Computed values

Mn3N in P6322, (11-21) surface; r2SCAN; r2SCAN-calculated energy of nondissociative adsorption of H2O -0.90 eV
Mn15Ni16Pd in No. 225; r2SCAN; maximum magnetic moment on an individual atom 3.76 μ_B; μ_0M_s 2.11 T; unsigned degree of spin polarisation at EF 14 %; energy advantage of parallel spin alignment over the best alternative arrangement 28 meV per magnetic atom
Hg7In5 in No. 12; r2SCAN; ρ_calc 10.45 g/cm³; energy relative to competing phases 8 meV per atom; cohesion energy 1.27 eV/atom; density of states at the Fermi energy 0.41 per eV per atom
MgZnSi2As4 in I-4; r2SCAN+rVV10; cell volume per atom 22.2 Å³/atom
Ba6Mo3O18Te in No. 146; HSE06; cell volume per atom 15.0 Å³/atom
AgNaO in No. 139; r2SCAN; cell volume per atom 17.0 Å³/atom; vs measured: volume 17.43 Å³/atom (diffraction)
ordered SnTe0.25S0.75 in No. 6; r2SCAN+rVV10; bulk modulus 31 GPa
Bi2MgO4 in No. 12, Sn_Bi; the study of a defect in HSE06 (with r2SCAN's lattice and size correction); donor level below the CBM (HSE06) 1.18 eV; defect acceptor ionization energy EA − EV calculated with HSE06 2.13 eV; HSE06 depth of the defect's deepest level from the nearer band edge 1.18 eV
Ca2LaNSn in No. 123; r2SCAN+rVV10; bulk modulus 68 GPa
C3HfTa2 in No. 164; PBEsol; ρ_calc 14.09 g/cm³; energy relative to competing phases 0 meV per atom; density of states at the Fermi energy 0.26 per eV per atom
chalcopyrite AlCuSe2; an optimally tuned hybrid (PBE-based, with a spin-orbit correction); min. direct gap minus Eg (optimally tuned hybrid DFT) 0.00 eV
Sb2SnTe4 in No. 166; HSE06+D3; computed smallest valence-to-conduction band separation at the same k-point 0.22 eV; computed electronic band gap Eg with SOC included 0.18 eV; ρ_calc 6.81 g/cm³; energy relative to competing phases 0 meV per atom; vs measured: density 6.493 g/cm³ (trigonal, calculated from lattice parameters)
GaLi3Mg4 in No. 166; r2SCAN; ρ_calc 2.05 g/cm³; energy relative to competing phases 28 meV per atom; density of states at the Fermi energy 0.27 per eV per atom
LaScSb in I4/mmm; PBEsol; shear modulus μ 31 GPa; modulus of elasticity in tension 81 GPa
Be12Ti(101) surface in No. 139; r2SCAN (remark: on the first side of (101), next to Be and Ti); H2 dissociation barrier relative to the adsorbed molecule at the r2SCAN level 0.27 eV; dissociative chemisorption energy of H2 with fragments on neighbouring sites at the r²SCAN level -1.48 eV; r2SCAN transition-state energy for H2 dissociation -0.24 eV
H2S3Si2 in No. 114; r2SCAN+rVV10; bulk modulus 13 GPa
Cs2Pd3Se4 in No. 69; r2SCAN; bulk modulus 21 GPa
PbB4O7 in Pmn21; r2SCAN, of the electrons alone, at long wavelengths; n 1.923; Δn 0.008; vs measured: refractive index 1.915 (at 589 nm, lower of two listed indices)
sodalite-type Al6Ca4O13(110) surface; r2SCAN; surface energy γ 1.34 J/m^2
InOSr3 in No. 221; r2SCAN (remark: the magnetic order is undecided); magnetization M 0.15 μ_B/atom
ErIrSi in Pnma; r2SCAN; cell volume per atom 17.4 Å³/atom; vs measured: volume 17.39 Å³/atom (diffraction)
O4SiZn2 in No. 122; r2SCANh; computed smallest valence-to-conduction band separation at the same k-point 4.48 eV; ρ_calc 4.70 g/cm³; energy relative to competing phases 17 meV per atom; vs measured: O4SiZn2 (willemite, R-3): band gap 5.4 eV, density 4 g/cm³ (specific gravity of mineral)
Ba3Nb2O9Zn in No. 65, Va_O⁰; r2SCAN; M_tot(with vacancy) − M_tot(pristine) 0.00 μ_B
Fe3Ge2Ho in No. 62; r2SCAN; E_f -0.26 eV/atom